Calculated properties

Task: estimate the DFT (PBEsol) result for Sc6BiO12 (#148).
Answer: elastic stiffness coefficient c33 267.0 GPa, elastic stiffness coefficient c44 61.99 GPa, Poisson's ratio from the Hill-averaged bulk and shear moduli 0.331, longitudinal sound speed in the polycrystalline material 6.851 km s⁻¹, vt (polycrystal) 3.445 km s⁻¹ and ΘD (elastic) 507.5 K

Task: estimate the DFT-LDA result for Pb2ZnO2Cl2 (#12).
Answer: hole eff. mass (directional harmonic avg.) 1.003 m0

As measured, SnSe (orthorhombic (GeS-type, Pnma)) has an electron affinity of 4.03 eV ((100) face, photoemission plus optical absorption).
Task: estimate the EV93 result for a 2D form of tin monoselenide (SnSe) (#11) (4 ML) (remark: doubtful: the cells may differ in a second way, such as a distortion that only some of them made, so their differences needn't come from the stated change).
Answer: conduction band minimum below the vacuum level 3.00 eV

Task: estimate the DFT (PBEsol) result for Ba3SiS5 (#215).
Answer: energy at which optical absorption first reaches 10 per micrometre 3.233 eV, R at 589 nm 17.87 %, index of refraction at 589 nm 2.464, extinction coefficient k at 589 nm 0.000, index of refraction at 193 nm 2.092 and extinction coefficient k at 193 nm 1.825

Task: estimate the vdW-DF2 result for a sheet of Sc2CF2 (R-3m) (1 layer).
Answer: calculated band-gap energy 1.11 eV

Task: estimate the DFT (PBEsol) result for Si substituting for Ge (site 2 of 2) in BaCaRh2Ge2 (P4mm) (1 in 8).
Answer: energy of substitution -0.28 eV

Q: What does DFT-LDA give for the (010) surface plane of Rh5Sn (#65) (thickness t = 5.8 Å)?
A: The calculated band-gap energy is 0.00 eV.

Q: What does optB88-vdW give for the (001) surface plane of TaAl (#141) (thickness t = 10.7 Å) (remark: doubtful: it includes the strain energy of another functional's geometry)?
A: The surface formation energy is 1.92 J/m^2.

Q: What does HISS give for the (10-10) surface plane of BaRuV2O8 (#164) (thickness t = 4.8 Å)?
A: The largest single-site spin moment (m_max) is 0.671 Bohr magnetons.

Q: What does r2SCAN meta-GGA give for the (010) surface plane of AgIn2Te3I (#8) (thickness t = 11.1 Å)?
A: The conduction band minimum below the vacuum level is 4.09 eV.

Q: What does DFT (PBEsol) give for the neutral Au vacancy in TiAuIn2 (#123) (32 atoms/cell)?
A: The N(E) within ~0.4 eV of EF is 0.598 states/eV per atom.

Q: What does DFT (PBEsol) give for a neutral B vacancy in LaPt3PdB (P-31m) (36-atom cell, from the pure elements)?
A: The ΔEf is 0.80 eV.

When MnB (orthorhombic, Pnma) is measured, the formation enthalpy is -75.3 kJ/mol (298.15 K).
Task: estimate the r2SCAN meta-GGA result for MnB (Cmcm).
Answer: enthalpy of formation -0.47 eV atom⁻¹

Q: What does HSE06 hybrid DFT give for NbRh4Al5 (#123)?
A: The N(E) within ~0.2 eV of EF is 0.229 states/eV per atom.

Task: estimate the r2SCAN meta-GGA result for the (110) surface plane of Ca4Mg5Sc (#123) (thickness t = 10.7 Å).
Answer: electron work function 3.19 eV

Q: What does DFT-LDA give for Ag-site Pd in L12 Ag3In (1 out of 24) (remark: doubtful)?
A: The N(E) within ~0.4 eV of EF is 0.328 states/eV per atom.

Task: estimate the SevenNet-l3i5 (machine-learned potential) result for a neutral Ge vacancy in PbGe2Br6 (R-3m) (36-atom cell, from the pure elements) (remark: doubtful: it includes the strain energy of another functional's geometry).
Answer: ΔEf 1.63 eV

Task: estimate the r2SCAN meta-GGA result for the neutral In vacancy (next to 1 Al, 4 In and 7 Mg) in Mg5In6Al (#71) (36 atoms/cell).
Answer: N(E) within ~0.4 eV of EF 0.381 states/eV per atom

Task: estimate the r2SCAN meta-GGA result for the (100) surface of CaMnFeSi2 (I-4m2) (3.8 Å film).
Answer: surface formation energy 1.48 J/m^2

Measurements on YAu2In (Fm-3m) find a volume of 20.47 Å³/atom (diffraction).
Task: estimate the r2SCAN meta-GGA result for YAu2In (P63/mmc).
Answer: mean atomic volume 21.7 Å³/atom

Q: What does DFT (PBEsol) give for ZrNiCuAl (#187)?
A: The mean atomic volume is 14.6 Å³/atom.

Measurements on undoped SiC (4H, P63mc) find a band gap of 3.25 eV (300 K).
Q: What does DFT-LDA give for Si-site Rh (site 2 of 2) in 4H-silicon carbide (1 out of 16) (remark: doubtful)?
A: The calculated maximum bandgap in the neighbourhood of the Fermi energy is 0.587 eV.

Task: estimate the DFT (PBEsol) result for Ag2Cu7 (#162).
Answer: elastic stiffness coefficient c33 250.5 GPa, elastic stiffness coefficient c44 45.96 GPa, Poisson's ratio from the Hill-averaged bulk and shear moduli 0.357, longitudinal sound speed in the polycrystalline material 4.735 km s⁻¹, vt (polycrystal) 2.234 km s⁻¹ and ΘD (elastic) 321.4 K

Q: What does r2SCAN meta-GGA give for the (100) surface plane of LaIrRhSnP (#129) (thickness t = 4.1 Å)?
A: The mean nearest-neighbour distance is 2.516 Å, the slab thickness between the outermost nuclei is 2.346 Å and the closest atom–atom distance is 2.277 Å.